How well do first-principles methods describe Cr2F5 (C2/c)?

Volume: calculated: MACE-MPA-0 (machine-learned potential) 13.5 Å³/atom; DFT-r2SCAN 12.73 Å³/atom; PET-OMat-S (machine-learned potential) 13.72 Å³/atom; r2SCAN+rVV10 12.39 Å³/atom; r2SCAN+U+rVV10 12.43 Å³/atom; DFT (LDA) 11.72 Å³/atom; DFT-PBEsol 12.55 Å³/atom; revPBE 13.42 Å³/atom; r2SCAN+U 12.77 Å³/atom; DFT-PBE 13.42 Å³/atom | measured: 12.87 Å³/atom (diffraction); 12.85 Å³/atom (diffraction)
Curie-Weiss temperature: calculated: r2SCAN+U -12 K; r2SCAN+U fit to orders -13 K | measured: -95 K (from the magnetic susceptibility)